DFT results

r²SCAN gives the La-Rh-Ir compound La₆RhIr₃ (space group P2₁/m) a ⟨V_Bader⟩(La) of 25.3 Å3, a ⟨V_Bader⟩(Rh) of 32.6 Å3 and a ⟨V_Bader⟩(Ir) of 34.3 Å3.

r²SCAN gives Sc₂MgRh₅B₂ (scandium magnesium rhodium boride) (space group P4/mbm) an ε″ (interband, 0.5 eV) of 51, an ε″ (interband, 0.75 eV) of 27, an ε″ (interband, 1 eV) of 24, an ε″ (interband, 1.25 eV) of 22, an ε″ (interband, 1.5 eV) of 22 and an ε″ (interband, 2 eV) of 20.

r2SCAN+rVV10 shifted to the HSE06 gap predicts that Cl₂Cs₄FH (space group P2/m) has a photon energy at which the direct absorption coefficient reaches 1 μm⁻¹ of 4.60 eV, a calculated onset energy in excess of the band gap Eg of 0.14 eV, a photon energy at which the direct absorption coefficient reaches 10 μm⁻¹ of 5.11 eV, an absorption coefficient at 589 nm from direct transitions of 0.00 per μm and an ideal PCE at 0.5 μm absorber thickness (direct transitions only) of 0.0 %.

HSE gives Fr₂ScF₅ (francium scandium fluoride) (space group P4/mmm) a calculated Eg (direct) of 7.93 eV, a calculated band gap with SOC of 7.52 eV and a calculated smallest direct gap including spin–orbit coupling (SOC) of 7.52 eV.

r²SCAN gives the V-Al-Sn compound V₁₂Al₃Sn (space group Pmmm) an average volume per atom of 14.3 A^3/atom.

r²SCAN gives CaF₄La₂S₂ (space group I4/mmm) an average Bader charge of Ca of 1.71 e, an average Bader charge of La of 2.09 e, an average Bader charge of S of -1.26 e and an average Bader charge of F of -0.84 e.

r²SCAN predicts that Hf₃PtAl₃Si₂ (hafnium platinum aluminum silicide) (space group P6̄2m) has a bulk modulus K of 148 GPa.

r2SCAN+U predicts that BiMnGaO₅ (bismuth manganese gallium oxide) (space group Pbam) has an average Bader charge of Bi of 2.04 e, an average Bader charge of Mn of 2.01 e, an average Bader charge of Ga of 1.98 e and an average Bader charge of O of -1.21 e.

r²SCAN gives the La-Mg-Pd compound LaMgPd₂ (space group Pmmn) a CIELAB lightness of 76, a colour parameter a* of 9, a yellowness (b*) of 7 and a C* of 12.

r2SCAN shifted to the HSE06 gap predicts that Ag3ZnF7 (space group Cm) has a calculated onset energy in excess of the band gap Eg of 0.05 eV, a photon energy at which the direct absorption coefficient reaches 10 μm⁻¹ of 1.66 eV, an absorption coefficient at 589 nm from direct transitions of 0.0073 per μm and an ideal PCE at 0.5 μm absorber thickness (direct transitions only) of 24.5 %.

r2SCAN+rVV10 gives Na₂MnHf₂Te₆ (sodium manganese hafnium telluride) (space group C2/m) a magnitude of the Mn spin magnetic moment with spin-orbit coupling of 4.45 μ_B.

r²SCAN gives anti-CdI2-type dititanium oxide (space group P3̄m1) an ε″ (interband, 0.5 eV) of 19, an ε″ (interband, 0.75 eV) of 23, an ε″ (interband, 1 eV) of 27, an ε″ (interband, 1.25 eV) of 27, an ε″ (interband, 1.5 eV) of 24 and an ε″ (interband, 2 eV) of 19.

r²SCAN predicts that the Y-Mg-Ag compound YMg₆Ag₄ (space group P6̄m2) has a plasma energy ħω_p of 5.33 eV, a √⟨v_F²⟩ of 6.90 ×10⁵ m/s, a product of resistivity and mean free path of 13.2 ×10⁻¹⁶ Ω m², a smallest intraband plasma frequency of 4.69 eV, a maximum Drude plasma frequency of 6.43 eV and a resistivity × MFP along the best axis of 9.47 ×10⁻¹⁶ Ω m².

r²SCAN gives the Sc-Hf compound ScHf₃ (space group Imm2) a calculated band gap with SOC of 0.00 eV.

r²SCAN predicts that V₁₂Al₃Ge (vanadium aluminum germanide) (space group Pmmm) has a shortest V–V bond length of 2.37 Å, a closest V–Ge contact distance of 2.65 Å and a closest V–Al contact distance of 2.67 Å.

r²SCAN gives the Zr-Ta-Ru compound ZrTa₅Ru₆ (space group P2/m) an electronic DOS at the Fermi energy of 0.62 per eV per atom.

r²SCAN predicts that Y2FeNi (space group Amm2) has an average Bader charge of Y of 1.44 e, an average Bader charge of Fe of -1.25 e and an average Bader charge of Ni of -1.64 e.

HSE predicts that K₂O₉Te₄ (space group P2₁/c) has a calculated Eg (direct) of 4.23 eV, a calculated band gap with SOC of 4.15 eV and a calculated smallest direct gap including spin–orbit coupling (SOC) of 4.18 eV.

r²SCAN gives SrAgGaSn2 (space group I-4m2) an electronic DOS at the Fermi energy of 0.24 per eV per atom.

r²SCAN gives ZrNiBC (space group P4/nmm) a R(450 nm) of 48 %, a R(550 nm) of 48 %, a R(633 nm) of 51 % and a R(650 nm) of 52 %.

r²SCAN gives MnHf₅N₆ (manganese hafnium nitride) (space group C2/m) a density of states at the Fermi energy including spin-orbit interaction of 0.26 per eV per atom and a cohesive energy including spin-orbit coupling of 6.88 eV/atom.

Measurements on Sr3(BO3)2 (R-3c) find a volume of 13.48 Å³/atom (diffraction). r²SCAN predicts that strontium orthoborate (space group Pnnm) has an average volume per atom of 14.5 A^3/atom.

r²SCAN predicts that Zr₂Sb (zirconium antimonide) (space group I4/mmm) has a Sb-site Vzz of -1.86 ×10²¹ V/m², an EFG asymmetry parameter η at the Sb site of 0.00, an absolute value of eQV_zz/h at the antimony nucleus of 24.4 MHz and a highest-frequency Sb NQR line of 7.33 MHz.

r²SCAN predicts that CaY₂SnC (calcium yttrium tin carbide) (space group P4/mmm) has an occupied C 2p band centre relative to EF of -1.62 eV.